HSE06+D3 predicts that TiSn2S4Se2 in Cm has a theoretical electronic band gap of 0.88 eV.
CAM-B3LYP predicts that MoSr₃O₆ in No. 12 (at 5 GPa) has a theoretical smallest direct gap of 7.074 eV and a median of the energy distribution of optical transitions of 12.80 eV.
HSE06 predicts that ordered Sc₀.₂Al₀.₈N in No. 71 (-3.6% biaxial strain in the (001) plane) has a strong-absorption edge at α = 10 × 10⁴ cm⁻¹ of 4.991 eV, a reflectivity at 589 nm of 15.97 %, a real part of the complex refractive index at 589 nm of 2.331, an extinction coefficient κ (λ = 589 nm) of 0.000, a real part of the complex refractive index at 193 nm of 2.718 and an extinction coefficient κ (λ = 193 nm) of 0.595. Measurements on Sc0.2Al0.8N (wurtzite, P63mc) find a refractive index of 2.124 (film, at 1550 nm, in the basal plane, prism coupling).
MS0 gives LiNbCoAl in P42/mmc a net magnetization of 0.17 μ_B/atom.
DSH predicts that Cu₃Lu₃SeS₅ in No. 157 (+3% shear strain between [1-100] and [11-20]) has a theoretical smallest direct gap of 3.408 eV.
PBEsol predicts that CuEr₂BaO₅ in No. 71 has an E_form of -2.63 eV per atom.
r2SCAN+D3(BJ) predicts that C6H10Cl4N4Pt in P-1 has a theoretical smallest direct gap of 2.704 eV.
r2SCAN predicts that VIrRhCo in Pmmm (at 4 GPa) has a mean density of states in a window of roughly ±0.2 eV centred on E_F of 0.520 states/eV per atom and an avg. Fermi velocity v_F of 4.520 10⁵ m/s.
rev-vdW-DF2 predicts that CSe₂ in No. 136 (remark: doubtful: it relaxed to a cell whose proportions differ from the given one's by over 8%) has a mean atomic volume of 30.9 Å³ per atom.
PET-OMat-S (machine-learned potential) gives NiMn₂Cr in No. 225 an E_form of -0.02 eV per atom.
PET-OMAD-S (machine-learned potential) gives InCu₂SeS₂ in No. 9 (remark: without LO-TO splitting) a top zone-centre optical mode of 316 1/cm.
HSE06 predicts that Cs4K2SbP in P-6m2 (remark: doubtful) has a m_h* (harmonic average over directions) of 1.383 mₑ.
PET-OMAD-S (machine-learned potential) gives SnZr₄InN₄ in No. 8 a frequency of the lowest Γ-point optical mode (negative values denote imaginary frequencies) of 56.99 1/cm.
evGW@r2SCAN gives AlGa₂PSe₃ in No. 8 a theoretical smallest direct gap of 2.260 eV.
r2SCAN predicts that CoMgK₂H₆ in No. 164 (at 7.5 GPa) has a dilatation ΔV/V of -19.80 %.
BLYP gives CoCdOS in No. 129 a mean density of states in a window of roughly ±0.2 eV centred on E_F of 0.892 states/eV per atom, a spin polarisation in the vicinity of the Fermi level of -67.32 % and a maximum local spin moment of 2.012 μ_B.
LDA predicts that C₃Cl₃N₃ in No. 15 (at 4 GPa) has a m_h* (harmonic average over directions) of 1.477 mₑ.
HSE06+D3 predicts that SiH₄ in No. 15 (at 2 GPa) (remark: doubtful: two programs disagree under rev-vdW-DF2) has a lattice constant a of 7.735 angstrom, a b-axis length of 4.047 angstrom, a lattice constant c of 7.461 angstrom and a dilatation ΔV/V of -23.71 %.
MN15-L gives NiAs-type AlP in P63/mmc (-0.75% biaxial strain in the (11-20) plane) a mean density of states in a window of roughly ±0.2 eV centred on E_F of 0.073 states/eV per atom.
PBEsol predicts that PdHf₄ in No. 139 has a mean density of states in a window of roughly ±0.2 eV centred on E_F of 1.039 states/eV per atom.
TASK gives Nb₂Bi₂BaO₉ in No. 139 a m_h* (harmonic average over directions) of 1.532 mₑ and a median of the energy distribution of optical transitions of 7.534 eV.
vdW-DF3-opt2 gives ordered Ga₀.₅In₀.₅P₀.₇₅As₀.₂₅ in No. 119 (remark: doubtful: it includes the strain energy of another functional's geometry) an E_form of -0.25 eV per atom.
SOGGA predicts that AlCoRuTa in No. 47 (on the lattice of TaRuCoCu) has a net magnetization of 0.00 μ_B/atom.
r2SCAN gives Mn₂Lu₂O₇ in No. 227 (at 4 GPa) a maximum local spin moment of 2.888 μ_B.
r2SCAN+D3(BJ) gives Cd3Hg5O8 in P1 (at 4 GPa) a mean atomic volume of 14.0 Å³ per atom.
r2SCAN gives La₃YO₆ in No. 148 (remark: doubtful) a m_h* (harmonic average over directions) of 2.029 mₑ.
vdW-DF-cx predicts that Li2ZnSi in F-43m (remark: without LO-TO splitting) has a top zone-centre optical mode of 405 1/cm.
r2SCAN gives RuCo6Ag3 in P3m1 (+3.6% uniaxial strain along [1-100]) a mean density of states in a window of roughly ±0.2 eV centred on E_F of 0.736 states/eV per atom, a spin polarisation in the vicinity of the Fermi level of -41.17 % and a maximum local spin moment of 1.943 μ_B.
PBEsol gives Zn₂Au₂Sc₃Ge₂ in No. 8 a mean density of states in a window of roughly ±0.2 eV centred on E_F of 0.582 states/eV per atom, a Voigt–Reuss–Hill shear modulus of 47.41 GPa, a VRH Young's modulus of 123.3 GPa, a Poisson's ratio (Hill) of 0.301, a longitudinal wave speed c_L in a polycrystal of 4.426 km/s and a v_t (polycrystal) of 2.362 km/s.
PBE0-1/3 gives LuF₃ in No. 59 (on the lattice of LaF3) a theoretical smallest direct gap of 9.641 eV.
MACE-MPA-0 (machine-learned potential) gives ordered InSn₀.₅Ge₀.₅Te₂ in No. 2 (P-1 order) a bulk elastic modulus of 39 GPa.
r2SCAN gives ZnHf₈ in No. 139 (at 2 GPa) a lattice constant a of 9.368 angstrom, a lattice constant c of 4.287 angstrom, a density of 13.18 g cm⁻³, a mean nearest-neighbour distance of 3.072 angstrom, a shortest Zn–neighbor distance in the first coordination shell of 3.068 angstrom and a distance from zinc to the furthest atom in its first coordination sphere of 3.120 angstrom.